With r2SCAN meta-GGA, we obtain for Ge5O14Tl8 in R-3c a bulk modulus K of 31 GPa. With r²SCAN+U, we obtain for nickel tungstate (NiWO4) in I41md a mean atomic volume of 11 Å³/atom. Measurements on NiWO4 (P2/c) find a volume of 10.65 Å³/atom (diffraction). With r²SCAN+rVV10, we obtain for C17H23 in P-3 a net spin moment of 0.0 μB per atom. Calculations on AlC2Ta3 in P63/mmc with r²SCAN+rVV10 yield a mean atomic volume of 13 Å³/atom. In the lab, it shows a volume of 13.32 Å³/atom (293 K, diffraction). With RPA on RPBE's orbitals, for PBEsol's lowest face, we obtain for ordered CoGaSn0.5Ge0.5 in R3m an E_surf (RPA) of 1.04 J/m2. Calculations on the (103) facet of As2Pd2Sr in P4/mmm with r2SCAN meta-GGA yield a surface formation energy of 0.7 J/m2. With B3LYP, we obtain for NaCd11Zn11BO24 in P1 an E_f of -1.4 eV atom⁻¹. With DFT (PBEsol), we obtain for As3Pd in Im-3 a G-modulus of 38 GPa and an elastic modulus (E) of 101 GPa. With HSE06, as a correction to r²SCAN, we obtain for the (001) facet of Cs3CuF12Pb4 in P2/m (remark: from the mean of two faces 1.2 eV apart; a learned potential puts a cut that couldn't be used 0.08 J/m² lower) a HSE06-calculated ionization energy (IE) of 5.19 eV and a depth of the HSE06 conduction band minimum below the vacuum level of 1.03 eV. Calculations on CsPt5SnTe2 in P4/mmm with r2SCAN meta-GGA yield a mean atomic volume of 23 Å³/atom. With DD-r²SCANH with spin-orbit coupling, we obtain for F16MoO2Sn3Te3 in C2 a theoretical E_gap of 3.7 eV. With r²SCAN+D4, we obtain for Sb8Te in R3 a theoretical E_gap of 0.0 eV. Calculations on Ca7Rb2 in P-3m1 with r²SCAN+rVV10 yield a highest magnetic moment on any atom of 0.08 μ_B, a saturation magnetization of 0.00 T, a magnitude of the spin polarization at the Fermi level of 0.00 % and an energy of the lowest non-ferromagnetic order relative to the ferromagnetic state of -19 meV per magnetic atom. With r2SCAN meta-GGA, we obtain for the (021) facet of CuGe8Ir7 in Pm (remark: on the first side of (021), next to Ir) a r2SCAN energy of H2 fragments coadsorbed on neighboring sites of -0.34 eV. Calculations on Bi7GdIn8S24 in Cm with HSEsol yield a calculated density of 5.54 g/cc and a formation energy ΔEcp relative to the most competing phases of 31 meV/atom. With r2SCAN meta-GGA, we obtain for OsPt7Ru8Sc15V in Cm an E_f of -0.9 eV atom⁻¹. Calculations on Cs4LiAg3Te2S2 in P2 with HSE06+D3 yield an E_f of -0.9 eV atom⁻¹. Calculations on the (100) facet of GeNiV6 in Pm-3 with DFT (PBEsol) yield a surface formation energy of 2.6 J/m2. With r2SCAN meta-GGA, we obtain for the (211) facet of Heusler Pd2ScSn in Fm-3m a surface formation energy of 1.4 J/m2. With r²SCAN+rVV10, we obtain for AlCo2SbTa2 in I-42d a mean atomic volume of 16 Å³/atom. With r²SCAN+rVV10, we obtain for BaCaCuSe3TeY in Cmc21 a calculated density of 5.33 g/cc, a formation energy ΔEcp relative to the most competing phases of 23 meV/atom and a cohesive energy (E_coh) of 4.80 eV atom⁻¹. With r2SCAN meta-GGA, we obtain for S27V13 in P-1 a highest magnetic moment on any atom of 1.88 μ_B, a saturation magnetization of 0.29 T, a magnitude of the spin polarization at the Fermi level of 100 % and an energy of the lowest non-ferromagnetic order relative to the ferromagnetic state of 14 meV per magnetic atom. Calculations on CaZrN2 in I41/amd with r2SCAN meta-GGA yield a net spin moment of 0.0 μB per atom. With G₀W₀@r²SCAN (with r²SCAN's spin-orbit coupling added), we obtain for InBrF2 in I41/amd a theoretical Eg^dir (G0W0+SOC) of 6.05 eV and a theoretical difference between the direct and fundamental band gaps (G0W0+SOC) of 0.17 eV. Calculations on boron substituting for carbon (BC) in ordered Ge0.125Si0.875C in P3m1 with the study of a defect (r²SCAN+rVV10, along one configuration coordinate) yield an acceptor-related photoluminescence bandwidth (room temperature) of 0.33 eV and a defect Huang-Rhys factor S of 2.8. With r2SCAN meta-GGA, we obtain for Fe2Te in P63/mcm a calculated density of 6.96 g/cc, a formation energy ΔEcp relative to the most competing phases of 75 meV/atom, a cohesive energy (E_coh) of 3.88 eV atom⁻¹ and a density of states at the Fermi energy of 0.41 per eV per atom. With r2SCAN meta-GGA, we obtain for the (100) facet of B1 scandium nitride a valence band maximum below the vacuum level of 3.7 eV. Calculations on Ca3GeSe3S in I-4 with r²SCAN+rVV10 yield a G-modulus of 32 GPa and an elastic modulus (E) of 80 GPa. With r2SCAN meta-GGA, we obtain for the (110) surface of Y4Mg3Si2 in Amm2 a work function Φ of 3.5 eV. Calculations on MgZr3Bi2 in P4/nmm with r²SCAN+rVV10 yield a net spin moment of 0.0 μB per atom. With r2SCAN meta-GGA, we obtain for HfTa2Ga4 in I4/mmm an E_f of -0.4 eV atom⁻¹. With r²SCAN+rVV10, we obtain for the (111) facet of BiLuO4 in P4/nbm (remark: a learned potential puts a cut that couldn't be used 0.12 J/m² lower) an ionization potential (semilocal DFT) of 7.32 eV and an E_vac − E_CBM (semilocal DFT) of 6.11 eV.